Within GGA-PBEsol, InGa2YN4 in I-4m2 is found to have a density of 7.113 g/cm^3, an avg. NN distance r_NN of 2.063 angstrom, a lattice parameter a of 4.663 angstrom, a cell length c of 8.572 angstrom and an average distance from the Ga site to its 6 nearest neighbors of 2.219 angstrom.

HfSiC2 in P3m1 was studied in PET-OMat-S (machine-learned potential), where its atomic volume equals 13.3 Å^3/atom.

RuCoNi2Si8 in P2/m (-3% biaxial strain in the (001) plane) was studied in DFT-LDA, where its atomic volume equals 12.6 Å^3/atom.

Within PBEsol+D3(BJ), Ga3PAsSb in Imm2 ((001) in-plane biaxial strain of -0.5%) is found to have a theoretical energy band gap of 0.33 eV.

MoWTaP3 in P3m1 (uniaxial strain ∥ [0001]: +1.5%) was studied in DFT-LDA (remark: doubtful: the k-mesh, or the interpolation on it, may be too coarse), where its electronic density of states near the Fermi level (within about 0.2 eV) equals 0.437 states/eV per atom.

Measurements on Al (Fm-3m) find a shear modulus of 26.5 GPa (298 K), a Young's modulus of 70 GPa (bulk), a C11 of 106.8 GPa (fcc, 298 K) and a C12 of 60.41 GPa (single crystal, 300 K). Al (aluminum) in Fm-3m was studied in rVV10, where its DOS(E_F) equals 0.396 states/eV per atom, its avg. Fermi velocity v_F equals 15.16 10⁵ m/s, its shear modulus (VRH average) equals 33.84 GPa, its Hill Young's modulus E_H equals 88.83 GPa, its elastic modulus C11 equals 115.4 GPa and its elastic modulus C12 equals 60.85 GPa.

Within rev-vdW-DF2, ScGe2SbTe5 in P3m1 (+1% biaxial strain in the (0001) plane, other dimensions held) is found to have an E_strain of 1.845 meV/atom and an average in-plane stress (tensile positive) of 1.002 GPa.

CuAl in P4/mmm (uniaxial strain ∥ [110]: -2.25%) was studied in GGA-PBEsol (remark: doubtful), where its E_strain equals 2.639 meV/atom.